Calculated properties

We ran MEAM (force field) on L12 Fe3Pt (Pm-3m) (-3% biaxial strain in the (111) plane) and found that its average volume per atom is 12.2 Å3/atom. As measured, unstrained Fe3Pt (Pm-3m) has a volume of 12.97 Å³/atom (diffraction).